Computed values

r²SCAN gives a Mn_Ni center (next to 4 Al and 8 Ni) in Ni5Al3 (space group Cmmm) (1 in every 20 substituted) a lattice constant a of 6.471 Å, a lattice constant b of 7.519 Å, a lattice constant c of 3.773 Å, a mean distance from the doped site to its 12 nearest neighbours of 2.564 Å and a change in volume per atom of 1.191 %.
r²SCAN gives LiOsF6 (space group R-3) a formation energy of -2.37 eV per atom.
SCAN predicts that a (11-20) slab of Cs2SiH6 (space group P-3m1) (11.5 Å thick film) has an electron affinity of 1.53 eV.
PBEsol predicts that Sr2CaPdAl3Ge2 (space group Amm2) has a volume of 21.6 Å³ per atom.
PET-OMat-S (machine-learned potential) gives a (100) slab of Nb3Ge2 (space group P4/mbm) (10.2 Å thick film) a surface energy of 2.01 J/m².
PBEsol predicts that a (110) slab of FeCoAl2 (space group Fm-3m) (4.0 Å thick film) has a magnetic moment of 0.66 μB per atom.
r2SCAN+SOC gives a (11-20) slab of Sc2BiS (space group R-3m) (3.8 Å thick film) a density of states within about 0.2 eV of the Fermi level of 0.722 states/eV per atom.
WC predicts that a (11-20) slab of Ba2NiGe (space group R3m) (8.5 Å thick film) has a density of states within about 0.2 eV of the Fermi level of 0.888 states/eV per atom.
HSE06 predicts that barium antimonate (space group P-31m) has a computed band gap of 4.83 eV.
SevenNet-l3i5 (machine-learned potential) predicts that a neutral Va_In center (site 2 of 2) in MnPt12In3 (space group P4/mmm) (relative to the pure elements, supercell of 32 atoms) has a formation energy of 2.35 eV.
r2SCAN+D3(BJ)-ATM predicts that a neutral Va_O center (site 3 of 4) in ordered Mg0.5Zn0.5O (space group Cmmm) (relative to the pure elements, supercell of 24 atoms) has a formation energy of 5.38 eV.
vdW-DF2 gives a Hf_V center in NaAgV2O4F4 (space group P2/c) (1 in every 8 substituted) a net spin moment of the cell of 1 μB and a largest spin moment on one atom of 0.302 μB.
r²SCAN gives Ca5Ir3O12 (space group P-62m) a lattice constant a of 9.368 Å and a lattice constant c of 3.197 Å. Measurements on it find a = 9.427, c = 3.195 Å (powder XRD).
SevenNet-l3i5 (machine-learned potential) predicts that a (0001) slab of Ti6Sn2O (space group P-3m1) (14.2 Å thick film) has a surface energy of 1.20 J/m².
rev-vdW-DF2 gives a sheet of tolbachite (copper(II) chloride) (layer count 3) a work function of 6.72 eV.
r2SCAN+D3(BJ) predicts that a sheet of Te2SeO7 (space group Pmn21) (1-layer slab) has a hole mass (harmonic mean over directions) of 1.695 m_e.